Within HSE06, TaMo4 (I4/m, tetragonal) (+2.4% isotropic strain within the (001) plane) is found to have a theoretical VBM–CBM gap of 0.00 eV. Within PBEsol, ordered AlP0.8As0.2 (I-4, tetragonal) is found to have a compression modulus of 84 GPa. ScBS3 (C2/m, monoclinic) was studied in r²SCAN, where its ρ_calc equals 3.040 g/cm³, its mean nearest-neighbor separation equals 2.053 angstrom, its cell length a equals 10.69 angstrom, its lattice parameter b equals 7.820 angstrom, its unit cell dimension c equals 3.975 angstrom and its conventional-cell β equals 92.68 deg. W2MoSi6 (Fmmm) was studied in HSE06 (remark: doubtful: it includes the strain energy of another functional's geometry), where its formation energy per atom equals -0.43 eV per atom. AgCuAl2S4 (I-42m) was studied in PET-OMAD-S (machine-learned potential), where its Voigt–Reuss–Hill shear modulus equals 25.95 GPa, its aggregate Young's modulus Y (VRH) equals 70.26 GPa, its single-crystal elastic constant C11 equals 101.9 GPa, its single-crystal elastic constant C12 equals 71.31 GPa, its single-crystal elastic constant C13 equals 68.03 GPa and its single-crystal elastic constant C33 equals 101.7 GPa. SrAgSn3 (I4mm) was studied in PBEsol, where its softest optical mode frequency at q = 0 (negative if unstable) equals 42.94 cm⁻¹, its e-ph resistivity at 300 K (I ∥ ab) equals 21.14 μΩ-cm, its c-axis resistivity due to electron-phonon scattering at 300 K equals 136.8 μΩ-cm, its λ_ep equals 0.624 and its electron mean free path (EMFP) at 300 K equals 7.135 nm. Cs2Zn2SnTe4 (C2/m) was studied in PET-OMAD-S (machine-learned potential), where its volume equals 34.6 A^3/atom. Within r²SCAN, Ti8Al2BiSb (P-1, triclinic) is found to have a density of electronic states g(E) within roughly 0.4 eV on either side of the Fermi level of 0.814 states/eV per atom, a highest Gamma-point phonon wavenumber of the calculated cell of 316.0 cm⁻¹ and a ΔE_mix vs. C2/m Ti4AlSb and C2/m Ti4AlBi of 1.586 meV atom⁻¹. alpha-quartz GeO2 (P3121) (+1.5% biaxial strain in the (0001) plane) was studied in r²SCAN (remark: without LO-TO splitting), where its ω_max(Γ) equals 947 cm⁻¹. When unstrained GeO2 (P3121) is measured, the highest zone-centre phonon is 960 cm⁻¹ (Raman). Within r²SCAN, ordered Mg0.5Cd0.5Se (P-4m2, tetragonal) (-1.5% isotropic strain within the (100) plane) is found to have an ε(0) of 8.0. Within PBEsol, Ta3ZrN4 (P-6m2) (on the lattice of Ta3NbN4) is found to have a density of electronic states g(E) within roughly 0.2 eV on either side of the Fermi level of 0.255 states/eV per atom. Within r2SCAN-L, Ta4WRu3 (I4/mmm) is found to have a volume of 16.2 A^3/atom.